Formula; Space group; System; measured; Theory; Remark; Result
Zr3Co2PtAl3; P-62m, no. 189; Rh_Co, 1 in 6; -; r2SCAN meta-GGA; -; substitution energy -1.3 eV
Ca3S5O; Imm2; -; -; MACE-MPA-0 (machine-learned potential); -; "shear modulus (Hill average) 13.95 GPa; Young's modulus (Hill average) 37.79 GPa; highest zone-centre vibration of the computed cell 706.3 cm⁻¹; Poisson's ratio (Hill average) 0.355; longitudinal speed of sound in a polycrystal 5.102 km/s; transverse speed of sound in a polycrystal 2.418 km/s"
TaW3S8; Imm2; neutral W vacancy (site 2 of 2), 24-atom cell; -; r2SCAN+D3(BJ); -; "mean outward shift of the defect site's first shell of neighbours 0.056 Å; largest shift of a host atom 0.127 Å"
Hf3Co2Ga4; P3, no. 143; v_Co[0] (next to 3 Ga and 6 Hf), 27-atom cell; -; HSE06 hybrid DFT; -; density of states within about 0.4 eV of the Fermi level 0.330 states/eV per atom
delafossite silver indium oxide; R-3m, no. 166; vanadium substitutional on In, 1 in 7; undoped AgInO2 (3-layer polytype, R-3m): band gap 2.05 eV (powder, diffuse reflectance); HSE06 hybrid DFT; doubtful; calculated widest gap near the Fermi level 1.312 eV
Cr2CoNi5; I4/mmm, no. 139; -; -; r2SCAN meta-GGA; doubtful; "Poisson's ratio (Hill average) 0.305; longitudinal speed of sound in a polycrystal 5.947 km/s; transverse speed of sound in a polycrystal 3.148 km/s; elastic Debye temperature 470.7 K"
Na2SnBr4; Cmmm; Tl substituting for Sn, 1 in 4; -; GGA-PBEsol; doubtful: the moment doesn't fit the electron count, so bands are partly filled on this k-mesh; "calculated widest gap near the Fermi level 2.010 eV; calculated gap between filled and empty levels 0.000 eV"
cubic Laves phase ytterbium dialuminide; -; O_i[0], 24-atom cell; -; r2SCAN meta-GGA; -; largest shift of a host atom 0.168 Å
Mg3ZrPd4; P4/mmm; neutral Mg vacancy (8-fold site), 32-atom cell, from the pure elements; -; MACE-MPA-0 (machine-learned potential); -; defect formation energy 2.2 eV
Zr6SnBi2; P-62m, no. 189; (10-10) surface plane, 20.0 Å film; -; GGA-PBEsol; -; density of states within about 0.2 eV of the Fermi level 0.758 states/eV per atom
Rh2ZnIn5; P42/m, no. 84; -; -; vdW-DF2; -; density of states within about 0.4 eV of the Fermi level 0.344 states/eV per atom
BaMnS2O8; R-3, no. 148; v_O[0] (4-fold site), 36-atom cell, from the pure elements; -; r2SCAN meta-GGA; -; defect formation energy 3.1 eV
ScIBr; P21/m, no. 11; sheet, 4 layers; -; r2SCAN+D3(BJ); -; cleavage energy 0.2 J/m2
reidite (zirconium silicate); I41/a, no. 88; Be_Si, 1 in 4; -; HSE06 hybrid DFT; -; "lattice constant a 4.737 Å; lattice constant c 10.47 Å; mean distance from the doped site to its 4 nearest neighbours 1.674 Å; change in volume per atom 0.077 %"
Pd5NiGeSi2; Amm2, no. 38; (010) surface plane, 22.5 Å film; -; HSE03; -; density of states within about 0.2 eV of the Fermi level 0.179 states/eV per atom
ZrTi2N3; P-3m1; neutral Ti vacancy (site 3 of 3), 48-atom cell; -; r2SCAN meta-GGA; -; "mean outward shift of the defect site's first shell of neighbours 0.104 Å; largest shift of a host atom 0.104 Å"
CeNbO4 (cerium niobate); I41/a, no. 88; (001) surface plane, 11.2 Å film; -; HSE06 hybrid DFT; -; largest spin moment on one atom 0.979 μB
Au2Sn3; R-3c; (10-10) surface, 8.4 Å film; -; HSE06 hybrid DFT; doubtful; density of states within about 0.2 eV of the Fermi level 0.313 states/eV per atom
MoRhPt; I4mm; (110) surface, 5.8 Å film; -; BEEF-vdW; doubtful: it includes the strain energy of another functional's geometry; surface energy 2.5 J/m2
CdGa5Al5O16; Cm, no. 8; Zn_Ga (site 3 of 4), 1 in 5; -; GGA-PBEsol; -; "calculated widest gap near the Fermi level 2.490 eV; calculated gap between filled and empty levels 0.000 eV"
Pb2CdSnSe4; R3m, no. 160; -; -; HSE12; -; calculated smallest direct gap 0.795 eV
CuAg2InTiSe4; P-42m, no. 111; -; -; SCAN; doubtful: the cell and its end members may not have kept one structure; energy of mixing from Ag3InTiSe4 and Cu3InTiSe4 in the P-43m structure -22.33 meV/atom
Mg3Zn5S8; P3m1, no. 156; S_i[0], 48-atom cell, from the pure elements; -; rVV10; doubtful: it includes the strain energy of another functional's geometry; defect formation energy 1.8 eV
La4GePTe2; P2/m, no. 10; Br_P, 1 in 4; -; DFT-LDA; -; density of states within about 0.4 eV of the Fermi level 0.361 states/eV per atom